DFT results

[r2SCAN meta-GGA] GaScO3 [P63/mmc]: static k value = 23
[r2SCAN meta-GGA] M-type TaLuO4 [C2/c]: static k value = 19 [measured: TaLuO4 (M'-type fergusonite, P2/a, P2/c): static permittivity 16.2 (ceramic, 300 K, infrared reflectivity fit)]
[r2SCAN meta-GGA] ZnS2 [Pa-3]: static k value = 16
[r2SCAN meta-GGA] GaAl2RhO6 [R-3]: static k value = 11